DFT results

With DFT (PBEsol), we obtain for monoclinic Pb2SrCaSe4 [P2/m, no. 10] a V/N of 28.3 Å³/atom.

Calculations on cubic Cs2CuRhF6 [Fm-3m, no. 225] with DFT (PBEsol) yield a V/N of 15.3 Å³/atom.

With DFT (PBEsol), we obtain for orthorhombic Mn2C [Pnnm, no. 58] (parallel spin configuration) a V/N of 9.3 Å³/atom.

With DFT (PBEsol), we obtain for orthorhombic Ni8Zn5HgGe2 [Cmmm, no. 65] (+0.8% biaxial strain parallel to (001)) a V/N of 12.2 Å³/atom.

With r2SCAN+rVV10, we obtain for rhombohedral As2Ga2S3Te3 [R3m, no. 160] a V/N of 23.3 Å³/atom.

With MACE-MPA-0 (machine-learned potential), we obtain for Mn2Fe3In3 [Pmmm] a V/N of 15.7 Å³/atom.

Calculations on monoclinic BAlSb2 [Cm, no. 8] with DFT (PBEsol) yield a V/N of 19.2 Å³/atom.

Calculations on InCr5S8 [C2/m] with DFT (PBEsol) yield a V/N of 17.5 Å³/atom.

With DFT (r2SCAN), we obtain for orthorhombic Ta4IrCu3Al4 [Amm2, no. 38] (under 10 GPa pressure) a V/N of 14.0 Å³/atom.

With DFT (r2SCAN), we obtain for MgZn4Se2Te3 [R3m] a V/N of 27.1 Å³/atom.

With r2SCAN+rVV10, we obtain for tetragonal WAlCu [I4mm, no. 107] a V/N of 13.8 Å³/atom.

Calculations on TaI3Br [C2/m] with HSE06+D3(BJ) yield a V/N of 32.2 Å³/atom.

Calculations on monoclinic PdCu3Au [Cm, no. 8] (under 12 GPa pressure) with EAM (force field) yield a V/N of 12.4 Å³/atom.

Calculations on monoclinic Co3Ni8 [C2/m, no. 12] with EAM (force field) yield a V/N of 11.0 Å³/atom.

Calculations on tetragonal IrFe8 [I4/mmm, no. 139] with DFT (PBEsol) (remark: doubtful) yield a V/N of 10.7 Å³/atom.

Calculations on C10H7F2N3O [P-1] (at 1.5 GPa) with rVV10 yield a V/N of 9.2 Å³/atom. Experiment gives C10H7F2N3O (P-1) at ambient pressure a volume of 10.66 Å³/atom (294 K, diffraction).